formula	symmetry	system	method	remark	result	experiment
ordered Sn0.25Ge0.625Si0.125	#6	+3% uniaxial strain along [100]	GGA-PBE	-	average volume per atom 26.9 Å³ per atom	-
SnGeS2	-	sheet, on the lattice of SnGeSe2	LDA	doubtful	ionisation energy 5.04 eV	-
purple plague (AuAl2)	#225	+0.5% uniaxial strain along [111]	LAK	-	average volume per atom 18.4 Å³ per atom	unstrained AuAl2 (Fm-3m): volume 18.00 Å³/atom (diffraction)
beta-silicon nitride	#176	-	GFN1-xTB (tight binding)	-	average volume per atom 11.3 Å³ per atom	volume 10.39 Å³/atom (150 K, diffraction)